Q: What does LAK give for calcium magnesium silicide (Pnma, #62)?
A: The formation energy is -0.44 eV/atom.

Task: estimate the r2SCAN+D4 result for layered LiCoO2 (R-3m).
Answer: volume 7.9 Å³/atom
Experimentally, it has a volume of 8.06 Å³/atom (diffraction).

Task: estimate the r2SCAN+rVV10 result for Heusler GaFeCo2.
Answer: volume 11.3 Å³/atom
Experiment gives it a volume of 11.80 Å³/atom (diffraction).

Q: What does vdW-DF2 give for B1 sodium iodide?
A: The formation energy is -1.39 eV/atom.
When NaI (Fm-3m) is measured, the formation enthalpy is -287.7 kJ/mol, or -1.491 eV/atom (compiled standard enthalpy).

Task: estimate the HSEsol result for barium manganese fluoride (Cmc21, #36).
Answer: spin moment of Mn 4.18 μB
In the lab, it shows an ordered moment of 4.8 μB (for Mn, neutron diffraction).

Q: What does r2SCANh give for orthoferrite SmFeO3 (Pnma, #62) (geometry: r2SCAN+U) (remark: 4f levels left out)?
A: The computed band gap is 3.08 eV.
In experiments on it, the optical gap is 2.06 eV.

Q: What does B3LYP give for Ga2SnGeS6 (Fdd2)?
A: The computed band gap is 2.24 eV.

Q: What does vdW-DF2 give for neodymium(III) telluride (Pnma, #62)?
A: The lattice constant a is 12.680 Å, the lattice constant b is 4.553 Å and the lattice constant c is 12.542 Å.
In the lab, it shows a = 12.186, b = 4.387, c = 11.869 Å (153 K, diffraction, on the paper's own axes).

Task: estimate the DFT (PBE) result for CuSe3Br (Pmna, #53).
Answer: isotropic shear modulus 7.69 GPa, isotropic Young's modulus 20.1 GPa, isotropic Poisson's ratio 0.303, elastic constant C11 65.4 GPa, elastic constant C12 9.5 GPa and elastic constant C13 15.2 GPa

Q: What does DFT-LDA give for scheelite-type zirconium germanate?
A: The bulk modulus is 240 GPa.
When ZrGeO4 (I41/a) is measured, the bulk modulus is 238 GPa (high-pressure angle-dispersive powder X-ray diffraction).

Task: estimate the r2SCAN+D4 result for ordered chalcopyrite zinc tin phosphide.
Answer: formation energy -0.27 eV/atom
Measurements on ZnSnP2 (I-42d) find a formation enthalpy of -86.6 kJ/mol, or -0.224 eV/atom.

Q: What does B3LYP give for CdYb2S4 thiospinel?
A: The volume is 25.5 Å³/atom.
In the lab, it shows a volume of 24.24 Å³/atom (diffraction).

Q: What does DFT (PBEsol) give for face-centered cubic gold?
A: The longitudinal speed of sound is 3.29 km/s, the transverse speed of sound is 1.12 km/s and the Debye temperature is 146 K.
When it is measured, the longitudinal speed of sound is 3.24 km/s (polycrystal, 295 K), the transverse speed of sound is 1200 m/s (293 K, hard drawn) and the Debye temperature is 175 K (resistivity, electrical conductivity).

Task: estimate the r2SCAN+rVV10 result for IrAs3 (Im-3).
Answer: formation energy -0.49 eV/atom

Q: What does HSE06+D3 give for nickel phosphorus trisulfide (C2/m, #12) (remark: D3 may have made this false)?
A: The spin moment of Ni is 1.53 μB.
Experiment gives it an ordered moment of 1.05 μB (for Ni, by neutron diffraction).

Q: What does r2SCAN+D3 give for Fe3Al (Fm-3m)?
A: The lattice constant a is 5.756 Å.
Experiment gives it a = 5.78 Å (DO3, quoted for 25-35 at.% Al).

Task: estimate the DFT-LDA result for L12 AlZr3.
Answer: volume 19.7 Å³/atom
In the lab, it shows a volume of 21.18 Å³/atom (diffraction).

Q: What does HSE06 hybrid DFT give for gadolinium iron borate (R32, #155)?
A: The isotropic shear modulus is 61.3 GPa, the isotropic Young's modulus is 165 GPa, the isotropic Poisson's ratio is 0.348, the elastic constant C11 is 341 GPa, the elastic constant C12 is 189 GPa and the elastic constant C13 is 109 GPa.

Q: What does PBE0 give for orthorhombic lanthanum gallate?
A: The elastic constant C33 is 332 GPa, the elastic constant C44 is 104 GPa and the elastic constant C66 is 106 GPa.

Q: What does PBE+D3 give for CsTa3O12Se2 (P-3m1, #164)?
A: The lattice constant a is 5.575 Å and the lattice constant c is 10.646 Å.
In experiments on it, a = 5.515, c = 10.571 Å (293 K, diffraction).

Q: What does r2SCAN+D4 give for titanium tin carbide MAX phase (P63/mmc, #194)?
A: The bulk modulus is 149 GPa.
As measured, it has a bulk modulus of 152 GPa (MAX phase).

Task: estimate the HSE06+D3 result for MgCu2-type Zn2Zr.
Answer: formation energy -0.37 eV/atom
Measurements on Zn2Zr (Fd-3m) find a formation enthalpy of -148 kJ/mol (298 K).

Task: estimate the revPBE+D3 result for AlTa2C MAX phase (remark: without LO-TO splitting).
Answer: highest zone-center phonon 686 cm-1

Q: What does revTPSS give for anglesite (lead sulfate)?
A: The volume is 13.4 Å³/atom.